Si3Ge5 (Pm), -1% biaxial strain in the (010) plane
functional: Tersoff (force field)
V/N: 21.3 Å³ per atom

CeSb (Fm3̄m), -1% biaxial strain in the (001) plane
functional: LDA
mean magnitude of the group velocity on the Fermi surface: 0.531 10⁵ m/s
highest spin magnetic moment among all atomic sites: 1.096 μB
observed: unstrained CeSb (Fm-3m): ordered moment = 2.06 μB (for Ce)

ZrHfSi₂O₈ (Cmm2)
functional: r2SCAN
hole effective mass (harmonic mean over directions): 2.304 m₀

PbAg₂GeTe₄ (Ama2), -0.8% biaxial strain in the (001) plane
functional: PBEsol
energy difference ΔE with respect to the unstrained lattice: 0.588 meV per atom
average in-plane normal stress (+ tensile, − compressive): -0.361 GPa

In₄ZnCdO₈ (F4̄3m)
functional: PBEsol
bulk elastic modulus: 145 GPa

AlYO₃ (R32), -1.2% uniaxial strain along [1-100]
functional: PBEsol
a-axis length: 5.293 angstrom
lattice parameter c: 13.83 angstrom
crystallographic density Dx: 4.828 g/cm^3
average nearest-neighbor distance: 1.997 angstrom
shortest center-to-vertex distance in the Al coordination polyhedron: 1.948 angstrom
maximum distance from Al to its first-shell neighbors: 1.999 angstrom
observed: AlYO3 (orthorhombic, Pnma): density = 5.35 g/cm³ (single crystal, undoped)

WSnO₅ (Cc), at 6 GPa
functional: LDA
computed band gap: 1.55 eV

NbTaP₂ (Imm2)
functional: PET-OMat-S (machine-learned potential)
bulk elastic modulus: 196 GPa

GaTe, two-dimensional (2D) nanosheet, +0.75% biaxial strain in its plane
functional: r2SCAN
minimum optical phonon frequency ω_min at the Γ point (imaginary modes negative): 43.57 cm-1

Ge₃Si₃N₈ (Pm)
functional: revPBE
hole effective mass (harmonic mean over directions): 1.259 m₀

PbInSe₂ (P4/mmm)
functional: r2SCAN
electronic DOS in a window of about ±0.2 eV centered on the Fermi energy: 0.298 states/eV per atom
mean magnitude of the group velocity on the Fermi surface: 6.323 10⁵ m/s

Co₇Hf₄Ge₆ (Im3̄m)
functional: PW91
remark: doubtful: it includes the strain energy of another functional's geometry
ΔEf: -0.58 eV/atom